Simulation summary

Task: estimate the ADP (force field) result for α-zirconium (-3.6% biaxial strain in the (0001) plane).
Answer: lowest optical phonon at the zone centre (negative if imaginary) 78.00 cm⁻¹

Task: estimate the PBEsol result for ordered ZnSn₀.₅Si₀.₅O₃ [R3] (+2.4% biaxial strain in the (0001) plane).
Answer: lattice constant a 5.200 Å, lattice constant c 13.47 Å, density 5.902 g/cm³, mean distance to the nearest neighbour 1.894 Å, shortest distance from Zn to its first shell of neighbours 1.987 Å and longest distance from Zn to its first shell of neighbours 2.255 Å

Q: What does MACE-MPA-0+D3(BJ) (machine-learned potential) give for Ba₃Zr₂SnO₉ [P4/mmm]?
A: The volume is 14.9 Å³/atom.

Task: estimate the r2SCAN result for CaCu5-type YCu5 [P6/mmm] (-0.5% biaxial strain in the (0001) plane).
Answer: volume 14.5 Å³/atom
In experiments on unstrained YCu5 (P6/mmm), the volume is 14.81 Å³/atom (diffraction).

Q: What does PBEsol give for Mo₃Ni [Pm3̄m]?
A: The density of states within about 0.2 eV of the Fermi level is 0.809 states/eV per atom, the mean Fermi velocity is 5.234 10⁵ m/s, the shear modulus (Hill average) is 89.14 GPa, the Young's modulus (Hill average) is 240.3 GPa, the elastic constant C11 is 319.0 GPa and the elastic constant C12 is 236.0 GPa.

Task: estimate the PBE result for breithauptite (nickel antimonide) [P6₃/mmc] (+0.75% biaxial strain in the (0001) plane).
Answer: volume 17.8 Å³/atom
When unstrained NiSb (P63/mmc) is measured, the volume is 17.28 Å³/atom (diffraction).

Task: estimate the WC result for ordered YIn₀.₅Ga₀.₅O₃ [P6̄m2].
Answer: hole mass (harmonic mean over directions) 1.148 m_e

Task: estimate the SCAN result for M'-type lutetium tantalate (remark: doubtful: it includes the strain energy of another functional's geometry).
Answer: energy relative to the Pc structure -32.63 meV/atom

Task: estimate the PBE result for CaCr2PAs [P3m1] (at 4 GPa).
Answer: density of states within about 0.2 eV of the Fermi level 0.852 states/eV per atom, spin polarisation near the Fermi level 0.81 % and largest spin moment on one atom 2.334 μB

Q: What does PBEsol give for ordered Sn₀.₅Si₀.₅O₂ [Cmmm] (+2% biaxial strain in the (001) plane)?
A: The volume is 10.2 Å³/atom.

Task: estimate the PBE result for ordered Sc₀.₇₅In₀.₂₅N [P2₁/m].
Answer: mean electron mass 0.46 m_e

Q: What does PBEsol give for Mg₃Cd₃S₄Se₂ [Cm]?
A: The volume is 19.6 Å³/atom.

Q: What does PBE give for 1T-PtS2 [P-3m1] (-1.2% biaxial strain in the (0001) plane)?
A: The theoretical smallest direct gap is 0.761 eV.

Task: estimate the GFN1-xTB (tight binding) result for ordered Ge₀.₇₅Sn₀.₂₅ [P4̄m2].
Answer: bulk modulus 69 GPa

Task: estimate the LDA+SOC result for B2 TaRu [Pm3̄m].
Answer: volume 15.2 Å³/atom
When it is measured, the volume is 16.19 Å³/atom (diffraction).

Q: What does PW91 give for Fe2Co7Ni [P3m1] (+4.5% biaxial strain in the (0001) plane)?
A: The density of states within about 0.2 eV of the Fermi level is 1.204 states/eV per atom, the spin polarisation near the Fermi level is -71.23 % and the largest spin moment on one atom is 2.603 μB.